{"compound": "tetragonal perovskite BaTiO3", "method": "B3LYP", "V/N [A^3/atom]": 13.6, "observed": "volume = 12.86 Å³/atom (diffraction)"}
{"compound": "orthorhombic SbSeI", "space_group": "#62", "method": "rev-vdW-DF2", "V/N [A^3/atom]": 31.8, "observed": "volume = 31.15 Å³/atom (diffraction)"}
{"compound": "A15 V3Ge", "space_group": "#223", "method": "vdW-DF3-opt2", "V/N [A^3/atom]": 13.2, "observed": "volume = 13.69 Å³/atom (diffraction)"}
{"compound": "marcasite-type CrSb2", "method": "rev-vdW-DF2", "V/N [A^3/atom]": 22.7, "observed": "volume = 22.59 Å³/atom (diffraction)"}
{"compound": "Heusler Ni2TiGa", "space_group": "Fm-3m", "method": "optB88-vdW", "V/N [A^3/atom]": 12.7, "observed": "volume = 12.71 Å³/atom (diffraction)"}
{"compound": "OsO2", "space_group": "P42/mnm", "method": "HSE06+D3", "V/N [A^3/atom]": 10.6, "observed": "volume = 10.75 Å³/atom (diffraction)"}
{"compound": "monoclinic W10O29", "space_group": "#10", "method": "DFT (PBE)", "V/N [A^3/atom]": 14.2, "observed": "volume = 13.67 Å³/atom (diffraction)"}
{"compound": "orthorhombic K3SbS4", "space_group": "#36", "method": "r2SCAN+D3", "V/N [A^3/atom]": 28.3, "observed": "volume = 29.12 Å³/atom (diffraction)"}